formula	symmetry	system	functional	average volume per atom [A^3/atom]	experiment
rhombohedral CdMgSeTe	R3m	-	r²SCAN+rVV10	30	-
tetragonal Au3V2	I4/mmm	-	r²SCAN-L	16	-
orthorhombic AgAuPd2W2	Imma	at 4 gigapascals	DFT-PBEsol	15	-
orthorhombic BaF4Mg	Cmcm	-	DFT-PBEsol	14	BaF4Mg (Cmc21): volume = 14.50 Å³/atom (200 K, diffraction)
trigonal LiNaTe2Zn	P3m1	+3% (0001) biaxial strain	DFT-PBEsol	26	-
tetragonal CoIn8La2	P4/mmm	-	hybrid DFT (HSE06)	25	-
trigonal As2Ga4NP	P3m1	at 2 gigapascals	DFT (r2SCAN)	19	-
orthorhombic O5PdRaSr2	Immm	-	DFT (r2SCAN)	16	-